Rh5Pt4 (I4/mmm) by r2SCAN → lattice constant a 8.208 Å, lattice constant c 3.863 Å, density 16.52 g/cm³, mean distance to the nearest neighbour 2.703 Å, shortest distance from Rh to its first shell of neighbours 2.665 Å, longest distance from Rh to its first shell of neighbours 2.772 Å
CoFeAl (I4mm) by PBEsol → lattice constant a 2.791 Å, lattice constant c 8.771 Å, density 6.889 g/cm³, mean distance to the nearest neighbour 2.420 Å
Fe2Pd3Pt2Ni (Amm2), -3% uniaxial strain along [010] by PBEsol → lattice constant a 2.685 Å, lattice constant b 5.212 Å, lattice constant c 15.27 Å, density 13.68 g/cm³, mean distance to the nearest neighbour 2.555 Å, shortest distance from Fe to its first shell of neighbours 2.490 Å
Hf3NbCN3 (Amm2) by r2SCAN → lattice constant a 3.199 Å, lattice constant b 6.410 Å, lattice constant c 9.060 Å, density 12.20 g/cm³, mean distance to the nearest neighbour 2.232 Å, shortest distance from C to its first shell of neighbours 2.198 Å
La6TiNbBi10 (P-31m), -0.5% (0001) biaxial strain by r2SCAN → lattice constant a 9.786 Å, lattice constant c 6.494 Å, density 9.447 g/cm³, mean distance to the nearest neighbour 3.131 Å, shortest distance from Bi to its first shell of neighbours 2.953 Å, longest distance from Bi to its first shell of neighbours 3.578 Å
Cs6OSe2 (P-3m1), at 1.5 gigapascals by HSE06 → lattice constant a 7.874 Å, lattice constant c 6.078 Å, density 4.943 g/cm³, mean distance to the nearest neighbour 2.979 Å, shortest distance from Cs to its first shell of neighbours 2.795 Å, longest distance from Cs to its first shell of neighbours 2.795 Å
Pt3In2 (P63/mmc) by r2SCAN → lattice constant a 5.616 Å, lattice constant c 13.86 Å, density 14.30 g/cm³, mean distance to the nearest neighbour 2.751 Å, shortest distance from Pt to its first shell of neighbours 2.735 Å, longest distance from Pt to its first shell of neighbours 2.983 Å; vs experimental value: a = 5.576, c = 13.692 Å (hexagonal Pt3Tl2 type, 300 K, x-ray powder diffraction)
ZrTi5Ga2O2 (Amm2) by r2SCAN → lattice constant a 8.423 Å, lattice constant b 3.165 Å, lattice constant c 10.51 Å, density 5.949 g/cm³, mean distance to the nearest neighbour 2.229 Å
AgSbS16F6 (C2/c), at 2 gigapascals by r²SCAN+D3(BJ) → lattice constant a 16.52 Å, lattice constant b 7.616 Å, lattice constant c 15.12 Å, density 3.066 g/cm³, mean distance to the nearest neighbour 2.026 Å, shortest distance from Sb to its first shell of neighbours 1.889 Å; vs experimental value: AgSbS16F6 (C2/c): a = 17.535, b = 7.846, c = 15.675 Å (single crystal, single-crystal X-ray diffraction, on the paper's own axes)
PbGe7SeTe7 (Cm), [100] axis strained uniaxially by -1.5% by r2SCAN → lattice constant a 14.91 Å, lattice constant b 4.216 Å, lattice constant c 14.62 Å, density 6.172 g/cm³, mean distance to the nearest neighbour 2.785 Å, shortest distance from Pb to its first shell of neighbours 3.063 Å
TiMnCoGa (F-43m) by PBEsol → lattice constant a 5.780 Å, density 7.963 g/cm³, mean distance to the nearest neighbour 2.503 Å, shortest distance from Mn to its first shell of neighbours 2.503 Å, longest distance from Mn to its first shell of neighbours 2.503 Å
Rb2CaMgSb2 (P-4m2) by HSE06 → lattice constant a 5.119 Å, lattice constant c 8.597 Å, density 3.530 g/cm³, mean distance to the nearest neighbour 3.324 Å, shortest distance from Mg to its first shell of neighbours 3.064 Å, longest distance from Mg to its first shell of neighbours 3.064 Å
Hf2SnS2Se4 (P3m1), at 3 gigapascals by HSE06+D3 → lattice constant a 3.666 Å, lattice constant c 17.52 Å, density 6.971 g/cm³, mean distance to the nearest neighbour 2.596 Å, shortest distance from Hf to its first shell of neighbours 2.525 Å, longest distance from Hf to its first shell of neighbours 2.647 Å
BaMg6Ag2Au2 (Amm2) by r2SCAN → lattice constant a 4.453 Å, lattice constant b 7.948 Å, lattice constant c 13.74 Å, density 6.096 g/cm³, mean distance to the nearest neighbour 2.847 Å
Fe5Ga2Si (I4/mmm), -0.75% biaxial strain in the (001) plane by PBEsol → lattice constant a 3.904 Å, lattice constant c 11.38 Å, density 8.552 g/cm³, mean distance to the nearest neighbour 2.387 Å, shortest distance from Si to its first shell of neighbours 2.365 Å, longest distance from Si to its first shell of neighbours 2.365 Å
VNi5Cu2 (I4/mmm) by PBEsol → lattice constant a 3.539 Å, lattice constant c 13.79 Å, density 9.069 g/cm³, mean distance to the nearest neighbour 2.453 Å
MgZnSiAl2 (I4mm), +2% uniaxial strain along [110] by r2SCAN → lattice constant a 4.048 Å, lattice constant c 10.81 Å, density 3.222 g/cm³, mean distance to the nearest neighbour 2.543 Å, shortest distance from Mg to its first shell of neighbours 2.993 Å, longest distance from Mg to its first shell of neighbours 3.513 Å
Mg2Au3Ag4 (C2/m), at 20 gigapascals by r2SCAN → lattice constant a 8.963 Å, lattice constant b 3.912 Å, lattice constant c 8.325 Å, density 13.00 g/cm³, mean distance to the nearest neighbour 2.727 Å, shortest distance from Au to its first shell of neighbours 2.715 Å
CGeSi3 (C2/m), at 16 gigapascals by PBEsol → lattice constant a 10.97 Å, lattice constant b 3.023 Å, lattice constant c 9.243 Å, density 4.042 g/cm³, mean distance to the nearest neighbour 1.970 Å, shortest distance from Ge to its first shell of neighbours 1.969 Å
Kr (Im-3m), at 3 gigapascals by HSE06+D3 → lattice constant a 4.150 Å, density 3.893 g/cm³, mean distance to the nearest neighbour 3.594 Å, shortest distance from Kr to its first shell of neighbours 3.594 Å, longest distance from Kr to its first shell of neighbours 3.594 Å, change in volume -35.65 %; vs experimental value: Kr (fcc, Fm-3m) at ambient pressure: density 3 g/cm³ (85 K, X-ray)
Ta3SiC (Cmcm) by r2SCAN → lattice constant a 3.316 Å, lattice constant b 10.41 Å, lattice constant c 8.202 Å, density 13.67 g/cm³, mean distance to the nearest neighbour 2.259 Å
Sc4Sb3Se (Cmmm), +1% biaxial strain in the (001) plane by r2SCAN → lattice constant a 8.288 Å, lattice constant b 11.70 Å, lattice constant c 4.063 Å, density 5.263 g/cm³, mean distance to the nearest neighbour 2.890 Å, shortest distance from Se to its first shell of neighbours 2.868 Å
HgMnF6 (C2/m) by r²SCAN+rVV10 → lattice constant a 5.538 Å, lattice constant b 7.532 Å, lattice constant c 4.706 Å, density 6.366 g/cm³, mean distance to the nearest neighbour 1.864 Å, β of the conventional cell 100.9 °
Ta4Ga3Al (Pmm2) by r2SCAN → lattice constant a 3.470 Å, lattice constant b 3.766 Å, lattice constant c 9.940 Å, density 12.27 g/cm³, mean distance to the nearest neighbour 2.525 Å, shortest distance from Ga to its first shell of neighbours 2.420 Å